First-principles data

LDA gives MgCdZn2O4 (Pm, no. 6) a volume per atom of 12.4 Å³/atom. r²SCAN gives Ge5Sn (P3m1, no. 156) a volume per atom of 24.9 Å³/atom. optB86b-vdW gives TiSnS4 (P-3m1) a volume per atom of 21.0 Å³/atom. GGA-PBE gives La2GaScO6 (P4/mmm, no. 123) (P = 10 GPa) a volume per atom of 12.2 Å³/atom. GGA-PBEsol predicts that bismuth ferrite (R3c, no. 161) (-0.5% biaxial strain parallel to (0001)) (remark: not the ground state) has a volume per atom of 11.5 Å³/atom. Experimentally, unstrained BiFeO3 (R3c) has a volume of 12.40 Å³/atom (10 K, diffraction). GGA-PBE gives brezinaite (Cr3S4) (C2/m, no. 12) (remark: not the ground state) a volume per atom of 16.9 Å³/atom. As measured, it has a volume of 15.71 Å³/atom (diffraction). SevenNet-0+D3(BJ) (machine-learned potential) gives ordered Hf0.5Ti0.5S2 (P2/m, no. 10) a volume per atom of 19.7 Å³/atom. GFN1-xTB (tight binding) gives gallium phosphide (P-6m2, no. 187) a volume per atom of 19.5 Å³/atom. When GaP (F-43m) is measured, the volume is 20.24 Å³/atom (diffraction). GGA-PBEsol gives KAu5 (P6/mmm, no. 191) a volume per atom of 20.8 Å³/atom. When it is measured, the volume is 20.75 Å³/atom (diffraction). GGA-PBEsol predicts that AgBiSSe (P2_1/m, no. 11) has a volume per atom of 22.5 Å³/atom. r2SCAN+rVV10 predicts that In8Te2Se3S3 (P3m1) has a volume per atom of 29.7 Å³/atom. SevenNet-l3i5 (machine-learned potential) gives Ba2TiSnO6 (Pmm2) a volume per atom of 14.0 Å³/atom. GGA-PBE predicts that In2Ga5AlN8 (P3m1, no. 156) (+0.8% biaxial strain parallel to (0001)) has a volume per atom of 12.8 Å³/atom. GGA-PBEsol gives Ni2InGe (Fm-3m, no. 225) a volume per atom of 13.8 Å³/atom. LDA predicts that Cs2Ge2Br3I3 (Pmmm) (at 1 GPa) has a volume per atom of 33.8 Å³/atom. rigid-ion Morse (force field) predicts that alpha-lithium aluminate (R-3m, no. 166) (+2.4% biaxial strain parallel to (0001)) has a volume per atom of 8.2 Å³/atom. When unstrained LiAlO2 (P41212) is measured, the volume is 10.43 Å³/atom (345 K, diffraction).